Calculated properties

MACE-MPA-0 (machine-learned potential) gives orthorhombic HgMn3STe3 (Amm2) (remark: not the ground state) a polycrystalline shear modulus in the Voigt-Reuss-Hill approximation of 11.43 GPa, a Young's modulus E in the Hill approximation of 31.19 GPa, a polycrystalline Poisson's ratio ν (Hill average) of 0.364, an isotropic aggregate VP of 3.218 km/s, a transverse wave speed cT in a polycrystalline solid of 1.487 km/s and a ΘD (elastic) of 158.2 K.
WC gives HgTe (F-43m) an atomic volume of 33.7 A^3/atom. As measured, it has a volume of 33.85 Å³/atom (diffraction).
LDA gives RuPt2Au (P4/mmm) an electronic density of states near the Fermi level (within about 0.2 eV) of 1.125 states/eV per atom and a mean Fermi velocity ⟨vF⟩ of 3.422 10⁵ m/s.
EV93 predicts that orthorhombic RbH2I (Pmmn) has an orientationally averaged effective hole mass (harmonic average) of 1.678 m₀.
optB88-vdW gives rhombohedral CdIn2GeO6 (R-3) (same cell size and shape as CdIn2SnO6) a calculated Eg of 0.44 eV.
PBEsol on HSE06 bands + spin-orbit coupling predicts that trigonal BeZn2Se2Te (P3m1) has an isotropic average of the electron mobility at T = 300 K of 740.9 cm² V⁻¹ s⁻¹, a basal-plane electron mobility at 300 K of 729.5 cm² V⁻¹ s⁻¹, a μe along c at 300 K of 763.8 cm² V⁻¹ s⁻¹, a direction-averaged hole drift mobility at 300 K of 126.7 cm² V⁻¹ s⁻¹, a hole drift mobility μp (⊥ c, T = 300 K) of 175.9 cm² V⁻¹ s⁻¹ and a hole mobility μh along [001] at 300 K of 28.08 cm² V⁻¹ s⁻¹.
revPBE0 gives trigonal KScMnCl6 (P312) a max. atomic spin moment ms of 4.657 μ_B.
PET-OMAD-S (machine-learned potential) gives rhombohedral In2Al5As6P (R3m) a B0 of 64 GPa.
r2SCAN gives In3Ga2P3As2 (R3m) a B0 of 68 GPa.
r2SCAN+rVV10 gives rhombohedral Hg2Zn3S2Te3 (R3m) ((10-10)-plane biaxial strain: +1%) an atomic volume of 27.2 A^3/atom.
PBEsol predicts that monoclinic Sr2ThLi2S5 (C2/m) (remark: doubtful) has an orientationally averaged effective hole mass (harmonic average) of 0.677 m₀.
HSEsol gives rhombohedral vanadium sesquioxide an atomic volume of 9.9 A^3/atom. In the lab, it shows a volume of 9.86 Å³/atom (diffraction).
r2SCAN+D3(BJ) predicts that alpha-Bi2SeO5 (Aem2) ((001)-plane biaxial strain: +1.5%) has a frequency of the lowest Γ-point optical mode (negative values denote imaginary frequencies) of 15.00 cm⁻¹.
r2SCAN gives tetragonal ZrTiRu (I4mm) a ρ of 7.775 g/cm³, a mean NN distance of 2.713 Å, a cell length a of 3.176 Å, a length of lattice vector c of 10.17 Å and a mean Ti-site bond distance (CN = 13) of 2.953 Å.
r2SCAN predicts that scheelite-type ScVO4 (I41/a) has an atomic volume of 10.5 A^3/atom. Measurements on ScVO4 (I41/amd) find a volume of 11.79 Å³/atom (296 K, diffraction).
PET-OMat-S (machine-learned potential) gives cubic HfRuNiAl (F-43m) an atomic volume of 14.8 A^3/atom.
HISS+SOC gives chalcopyrite copper gallium sulfide a calculated Eg of 2.88 eV. In the lab, it shows a band gap of 2.35 eV (powder, 295 K, diffuse reflectance).
MACE-MPA-0 (machine-learned potential) predicts that tetragonal RhPt2Mg3 (P4/mmm) has a ΔEf of -0.74 eV atom⁻¹.
HSE12 predicts that rhombohedral MgZnO2 (R-3m) has a calculated direct band gap of 5.353 eV. Measurements on MgZnO2 (alloy, P63mc) find a band gap of 4.5 eV (film).
r2SCAN gives PdAgZn (I4mm) (remark: doubtful) a cell length a of 2.930 Å, a length of lattice vector c of 10.59 Å and a mean Ag-site bond distance (CN = 12) of 2.845 Å.
AM05 predicts that tetragonal ZnAu2Al (P4/mmm) has a calculated Eg of 0.00 eV.
PET-OMat-S (machine-learned potential) gives cubic NbMo3 (Fm-3m) a frequency of the lowest Γ-point optical mode (negative values denote imaginary frequencies) of 209.0 cm⁻¹.
PET-OMat-S (machine-learned potential) predicts that trigonal Li2BaSe2 (P-3m1) has an atomic volume of 26.0 A^3/atom.
r2SCAN+D3(BJ)+SOC predicts that tetragonal Y3Au2Ag (P4/mmm) has an atomic volume of 22.8 A^3/atom.
PBEsol predicts that orthorhombic HfZrPt2Ga4 (Amm2) has an isotropic aggregate VP of 4.537 km/s, a transverse wave speed cT in a polycrystalline solid of 2.309 km/s and a ΘD (elastic) of 303.1 K.
vdW-DF predicts that tetragonal LiCuGa2Se4 (I-4) has a calculated direct band gap of 0.615 eV.
HISS+SOC predicts that tetragonal Mg3Y2Hf (P4/mmm) has an electronic density of states near the Fermi level (within about 0.2 eV) of 0.460 states/eV per atom.
PBEsol predicts that SnGeS4 (P21) has a static relative permittivity of 15.8.
revTPSS gives monoclinic Pb6S5 (C2/m) ((001)-plane biaxial strain: +2%) an electronic density of states near the Fermi level (within about 0.4 eV) of 0.184 states/eV per atom.
MACE-MPA-0 (machine-learned potential) gives rhombohedral scandium(III) sulfide (Sc2S3) (R-3c) ((11-20)-plane biaxial strain: -0.8%) a strain energy of 1.047 meV atom⁻¹ and a ⟨σ∥⟩ (tension positive) of -0.994 GPa.
PBEsol predicts that Li2GeSe3 (Imm2) (-1% biaxial strain in the (001) plane) has a frequency of the lowest Γ-point optical mode (negative values denote imaginary frequencies) of 36.08 cm⁻¹.
HISS+SOC predicts that orthorhombic Zr2CB (Pmma) has an electronic density of states near the Fermi level (within about 0.2 eV) of 0.316 states/eV per atom.